Computed values

Sc2HfLi [P4/mmm] by OFR2 => E_f 0.08 eV per atom
SiGe2 [No. 44] by HSE06 => E_f 0.01 eV per atom
InAs [No. 87] by TM (remark: doubtful) => electronic density of states near the Fermi level (within about 0.2 eV) 0.466 states/eV per atom
B2PAs [No. 115], under uniaxial strain of -1.2% in the [100] direction by PBEsol => total energy per atom referenced to zero strain 1.989 meV per atom, longitudinal stress in uniaxial tension (+) or compression (−) -4.275 GPa
LaPtAs [P63/mmc] by PBEsol => E_f -1.30 eV per atom
MgAgAsO4 [No. 63] by N12 => theoretical minimum direct band gap 2.273 eV
ordered Cd0.2Hg0.4Zn0.4O [No. 160] by HISS+SOC => conduction-band effective mass 0.20 m₀
Ta2NbRu6Pt3 [No. 12] by r²SCAN => minimum distance from Nb to its nearest neighbors 2.744 Å, maximum distance from Nb to its first-shell neighbors 2.775 Å
Nb4Ru [No. 69] by vdW-DF2 => electronic density of states near the Fermi level (within about 0.2 eV) 1.249 states/eV per atom
Al4N3P [Cm] by HSE06 => conduction-band effective mass 0.28 m₀
Ba2ZrTaO6 [Fm-3m] by PBEsol => lowest optical phonon frequency at Γ (imaginary shown as negative) 105.4 1/cm, electron-phonon interaction constant lambda 0.198, mean free path of electrons at 300 K 14.93 nm
CdIn2S2Se2 [No. 5] by r²SCAN => S–neighbour distance averaged over the 3 closest atoms 2.512 Å
ZrNbSiC [No. 187] by HISS => atomic volume 14.6 Å³ per atom
Ca2SiTe4 [No. 121] by LDA => harmonic mean of the directional hole effective masses 0.929 m₀
AlSbAs2 [No. 8] by PBEsol+SOC => electronic density of states near the Fermi level (within about 0.2 eV) 0.215 states/eV per atom
TiFe2Co2Au [No. 44], (001) in-plane biaxial strain of -1% by PBEsol (remark: doubtful) => theoretical energy gap 0.00 eV
HfPt3S8 [No. 164] by r²SCAN+D3(BJ) (remark: without LO-TO splitting) => highest-frequency Γ mode without LO–TO splitting 345 1/cm
NaCd2AlS4 [I-42m], on the lattice of AgCd2AlS4 by PBEsol => theoretical energy gap 2.24 eV
Zn4InGaO7 [No. 194], under uniaxial strain of +3% in the [1-100] direction, other dimensions fixed by PET-OMat-S (machine-learned potential) => total energy per atom referenced to zero strain 6.976 meV per atom, longitudinal stress in uniaxial tension (+) or compression (−) 5.920 GPa
zinc-blende GaN [No. 216], (110) in-plane biaxial strain of -1.2% by Stillinger-Weber (force field) => atomic volume 11.3 Å³ per atom [measured: unstrained GaN (P63mc): volume 11.52 Å³/atom (diffraction)]
Ba2Cd2P2O [I4/mmm], on the lattice of Ba2Sr2P2O by HSE06 => lowest optical phonon frequency at Γ (imaginary shown as negative) -93.50 1/cm
K2SrZn2S4 [No. 12] by PBEsol => lowest optical phonon frequency at Γ (imaginary shown as negative) 57.03 1/cm, ⟨ε_∞⟩ 4.403, n_avg (long-wavelength limit, mean over directions) 2.098
ordered Cd0.75Hg0.25S0.25Te0.75 [No. 6], under an applied pressure of 3 GPa by PBEsol => theoretical energy gap 0.17 eV
spinel ZnV2O4 by r²SCAN (remark: not the ground state) => a-axis length 8.376 Å, density ρ 5.228 g cm⁻³, mean NN distance 1.973 Å [measured: a = 8.414 Å (spinel), density 5.17 g/cm³ (spinel, X-ray density)]